Simulation summary

When Zr2HfSnTe8 (P2/m) is calculated with MACE-MPA-0 (machine-learned potential), the bulk modulus is 10 GPa. We ran DFT (r2SCAN) on tetragonal NbRu and found that its bulk modulus is 251 GPa. When Pd (Fm-3m) is calculated with DFT-PBEsol, the bulk modulus is 205 GPa. Experimentally, it has a bulk modulus of 180.8 GPa (fcc). When face-centered cubic gold is calculated with DFT-PBEsol, the bulk modulus is 175 GPa. In the lab, it shows a bulk modulus of 167 GPa (fcc, commercial purity). We ran PET-MAD-S 1.6 (machine-learned potential) on Hf2Mo2CN3 (R-3m) and found that its bulk modulus is 248 GPa. We ran MACE-MPA-0 (machine-learned potential) on Fe2Ni (C2/m) and found that its bulk modulus is 155 GPa. When Fe2Ni (alloy, Fm-3m) is measured, the bulk modulus is 101.6 GPa (298 K, adiabatic). We ran PBE+D3(BJ) on Sc2Se3 (scandium(III) selenide) (R-3m) and found that its bulk modulus is 39 GPa. When rock-salt InN (Fm-3m) is calculated with DFT (r2SCAN), the bulk modulus is 186 GPa. Experiment gives InN (Fm-3m) a bulk modulus of 163 GPa (rock-salt, high-pressure phase, zero-pressure value, energy-dispersive XRD). When LiYCu4 (F-43m) is calculated with DFT (LDA), the bulk modulus is 118 GPa. When NiTi2 (Fm-3m) is calculated with PET-OMat-S (machine-learned potential), the bulk modulus is 116 GPa. When LiNbO3-type magnesium titanate (R3c) is calculated with r²SCAN+rVV10, the bulk modulus is 182 GPa. In the lab, MgTiO3 (R-3) shows a bulk modulus of 161 GPa (single crystal, high-pressure single-crystal X-ray diffraction). We ran PET-OMat-S (machine-learned potential) on ordered Si0.5Ge0.5 (R3) and found that its bulk modulus is 72 GPa. We ran r²SCAN+rVV10 on delta-tungsten mononitride (P-6m2) and found that its bulk modulus is 422 GPa. Experimentally, WN (P-6m2) has a bulk modulus of 383 GPa. We ran MACE-MPA-0 (machine-learned potential) on BaAl2SnO6 (P4/mmm) and found that its bulk modulus is 164 GPa. We ran MACE-MPA-0 (machine-learned potential) on ordered ZnGa0.5Al1.5O4 (R-3m) and found that its bulk modulus is 184 GPa. When In4P3Sb (Amm2) is calculated with SevenNet-0 (machine-learned potential), the bulk modulus is 45 GPa.